Task: estimate the r²SCAN result for orthorhombic NpCu5Al7 [Imm2, no. 44].
Answer: plasma energy ħω_p 3.37 eV, Fermi velocity vF (rms) 5.13 ×10⁵ m/s, ρλ 24.2 ×10⁻¹⁶ Ω m², minimum plasma energy ħω_p 3.06 eV, ωp,max 3.77 eV and ρλ product along the best axis 20.1 ×10⁻¹⁶ Ω m²

Task: estimate the r²SCAN result for hexagonal CaMg6Zn6 [P6/mmm, no. 191].
Answer: plasma energy ħω_p 5.19 eV, Fermi velocity vF (rms) 7.99 ×10⁵ m/s, ρλ 15.5 ×10⁻¹⁶ Ω m², minimum plasma energy ħω_p 4.88 eV, ωp,max 5.34 eV and ρλ product along the best axis 15.1 ×10⁻¹⁶ Ω m²

Q: What does r²SCAN give for rhombohedral Ni3PtGa4 [R3, no. 146]?
A: The plasma energy ħω_p is 3.10 eV, the Fermi velocity vF (rms) is 4.06 ×10⁵ m/s, the ρλ is 21.6 ×10⁻¹⁶ Ω m², the minimum plasma energy ħω_p is 3.08 eV, the ωp,max is 3.14 eV and the ρλ product along the best axis is 21.2 ×10⁻¹⁶ Ω m².

Q: What does r²SCAN give for tetragonal Fe2Ni9Pd [P4/mmm, no. 123]?
A: The plasma energy ħω_p is 5.82 eV, the Fermi velocity vF (rms) is 4.61 ×10⁵ m/s, the ρλ is 9.42 ×10⁻¹⁶ Ω m², the minimum plasma energy ħω_p is 5.69 eV, the ωp,max is 5.88 eV and the ρλ product along the best axis is 8.68 ×10⁻¹⁶ Ω m².

Task: estimate the r²SCAN result for orthorhombic Ba2PtAg [Amm2, no. 38].
Answer: plasma energy ħω_p 3.70 eV, Fermi velocity vF (rms) 5.34 ×10⁵ m/s, ρλ 20.1 ×10⁻¹⁶ Ω m², minimum plasma energy ħω_p 3.27 eV, ωp,max 4.06 eV and ρλ product along the best axis 17.7 ×10⁻¹⁶ Ω m²

Task: estimate the r²SCAN result for hexagonal SrPdAs [P-6m2, no. 187].
Answer: plasma energy ħω_p 4.70 eV, Fermi velocity vF (rms) 6.42 ×10⁵ m/s, ρλ 17.0 ×10⁻¹⁶ Ω m², minimum plasma energy ħω_p 0.62 eV, ωp,max 5.74 eV and ρλ product along the best axis 11.5 ×10⁻¹⁶ Ω m²

Task: estimate the r²SCAN result for orthorhombic ScZr2Ti [Pmmn, no. 59].
Answer: plasma energy ħω_p 2.07 eV, Fermi velocity vF (rms) 1.81 ×10⁵ m/s, ρλ 22.8 ×10⁻¹⁶ Ω m², minimum plasma energy ħω_p 1.60 eV, ωp,max 2.36 eV and ρλ product along the best axis 18.5 ×10⁻¹⁶ Ω m²

Task: estimate the r²SCAN result for AgGa3Al6 [Cmc21].
Answer: plasma energy ħω_p 5.46 eV, Fermi velocity vF (rms) 7.46 ×10⁵ m/s, ρλ 13.3 ×10⁻¹⁶ Ω m², minimum plasma energy ħω_p 5.11 eV, ωp,max 5.86 eV and ρλ product along the best axis 11.7 ×10⁻¹⁶ Ω m²

Task: estimate the r²SCAN result for orthorhombic Al2B24C [Pnn2, no. 34].
Answer: plasma energy ħω_p 1.87 eV, Fermi velocity vF (rms) 2.52 ×10⁵ m/s, ρλ 39.6 ×10⁻¹⁶ Ω m², minimum plasma energy ħω_p 1.59 eV, ωp,max 2.09 eV and ρλ product along the best axis 32.3 ×10⁻¹⁶ Ω m²

Task: estimate the r²SCAN result for rhombohedral Ti5Os2 [R-3m, no. 166].
Answer: plasma energy ħω_p 3.39 eV, Fermi velocity vF (rms) 3.15 ×10⁵ m/s, ρλ 14.7 ×10⁻¹⁶ Ω m², minimum plasma energy ħω_p 2.86 eV, ωp,max 3.62 eV and ρλ product along the best axis 12.7 ×10⁻¹⁶ Ω m²

Task: estimate the r²SCAN result for NdRu3B2 [P6/mmm].
Answer: plasma energy ħω_p 4.44 eV, Fermi velocity vF (rms) 4.15 ×10⁵ m/s, ρλ 11.3 ×10⁻¹⁶ Ω m², minimum plasma energy ħω_p 4.08 eV, ωp,max 5.09 eV and ρλ product along the best axis 9.48 ×10⁻¹⁶ Ω m²

Experimentally, TaS2 (P63/mmc) has a plasma energy of 2.98 eV (single crystal, in the basal plane, in-plane reflectivity).
Task: estimate the r2SCAN+rVV10 result for 6R-TaS2 [R3m].
Answer: plasma energy ħω_p 3.46 eV, Fermi velocity vF (rms) 3.94 ×10⁵ m/s, ρλ 18.1 ×10⁻¹⁶ Ω m², minimum plasma energy ħω_p 0.52 eV, ωp,max 4.22 eV and ρλ product along the best axis 12.1 ×10⁻¹⁶ Ω m²

Task: estimate the r²SCAN result for Mn3TiSe6 [R3].
Answer: plasma energy ħω_p 1.64 eV, Fermi velocity vF (rms) 2.51 ×10⁵ m/s, ρλ 49.3 ×10⁻¹⁶ Ω m², minimum plasma energy ħω_p 1.54 eV, ωp,max 1.82 eV and ρλ product along the best axis 41.3 ×10⁻¹⁶ Ω m²

Q: What does r²SCAN give for tetragonal Sc5Ni4Pt [P4/mmm, no. 123]?
A: The plasma energy ħω_p is 6.16 eV, the Fermi velocity vF (rms) is 6.05 ×10⁵ m/s, the ρλ is 8.11 ×10⁻¹⁶ Ω m², the minimum plasma energy ħω_p is 5.82 eV, the ωp,max is 6.32 eV and the ρλ product along the best axis is 7.67 ×10⁻¹⁶ Ω m².

Q: What does r²SCAN give for orthorhombic Sc6FeCo5 [Immm, no. 71]?
A: The plasma energy ħω_p is 3.10 eV, the Fermi velocity vF (rms) is 4.32 ×10⁵ m/s, the ρλ is 23.3 ×10⁻¹⁶ Ω m², the minimum plasma energy ħω_p is 3.02 eV, the ωp,max is 3.22 eV and the ρλ product along the best axis is 22.6 ×10⁻¹⁶ Ω m².

Q: What does r²SCAN give for BaMg2Zn6 [Immm]?
A: The plasma energy ħω_p is 4.95 eV, the Fermi velocity vF (rms) is 6.95 ×10⁵ m/s, the ρλ is 15.3 ×10⁻¹⁶ Ω m², the minimum plasma energy ħω_p is 4.19 eV, the ωp,max is 5.62 eV and the ρλ product along the best axis is 12.8 ×10⁻¹⁶ Ω m².

Task: estimate the r²SCAN result for orthorhombic SrPd2As [Pnma, no. 62].
Answer: plasma energy ħω_p 2.38 eV, Fermi velocity vF (rms) 3.08 ×10⁵ m/s, ρλ 29.5 ×10⁻¹⁶ Ω m², minimum plasma energy ħω_p 1.40 eV, ωp,max 3.03 eV and ρλ product along the best axis 20.4 ×10⁻¹⁶ Ω m²

Task: estimate the r²SCAN result for La6Mg23Ge [Fm-3m].
Answer: plasma energy ħω_p 2.08 eV, Fermi velocity vF (rms) 2.46 ×10⁵ m/s and ρλ 33.0 ×10⁻¹⁶ Ω m²

Q: What does r²SCAN give for hexagonal LaY2Ag6 [P6/mmm, no. 191]?
A: The plasma energy ħω_p is 4.52 eV, the Fermi velocity vF (rms) is 4.94 ×10⁵ m/s, the ρλ is 12.9 ×10⁻¹⁶ Ω m², the minimum plasma energy ħω_p is 3.82 eV, the ωp,max is 4.83 eV and the ρλ product along the best axis is 11.6 ×10⁻¹⁶ Ω m².

Task: estimate the r2SCAN+rVV10 result for La6IrPt2Br3 [C2/m].
Answer: plasma energy ħω_p 2.46 eV, Fermi velocity vF (rms) 3.12 ×10⁵ m/s, ρλ 27.0 ×10⁻¹⁶ Ω m², minimum plasma energy ħω_p 1.13 eV, ωp,max 3.21 eV and ρλ product along the best axis 15.5 ×10⁻¹⁶ Ω m²

Task: estimate the r²SCAN result for tetragonal Y2Ni3ZnGa4 [P-4m2, no. 115].
Answer: plasma energy ħω_p 4.75 eV, Fermi velocity vF (rms) 5.00 ×10⁵ m/s, ρλ 11.5 ×10⁻¹⁶ Ω m², minimum plasma energy ħω_p 3.02 eV, ωp,max 5.41 eV and ρλ product along the best axis 8.88 ×10⁻¹⁶ Ω m²

Task: estimate the r²SCAN result for Cr5Pt3 [Cmmm].
Answer: plasma energy ħω_p 4.04 eV, Fermi velocity vF (rms) 4.21 ×10⁵ m/s, ρλ 13.8 ×10⁻¹⁶ Ω m², minimum plasma energy ħω_p 3.91 eV, ωp,max 4.20 eV and ρλ product along the best axis 13.1 ×10⁻¹⁶ Ω m²

Task: estimate the r²SCAN result for tetragonal La4Ge2Te [I-42d, no. 122].
Answer: plasma energy ħω_p 1.66 eV, Fermi velocity vF (rms) 1.90 ×10⁵ m/s, ρλ 37.8 ×10⁻¹⁶ Ω m², minimum plasma energy ħω_p 1.37 eV, ωp,max 2.13 eV and ρλ product along the best axis 23.5 ×10⁻¹⁶ Ω m²

Task: estimate the r²SCAN result for trigonal BaCaCu2Si2 [P-3m1, no. 164].
Answer: plasma energy ħω_p 4.79 eV, Fermi velocity vF (rms) 5.35 ×10⁵ m/s, ρλ 13.4 ×10⁻¹⁶ Ω m², minimum plasma energy ħω_p 2.37 eV, ωp,max 5.62 eV and ρλ product along the best axis 10.5 ×10⁻¹⁶ Ω m²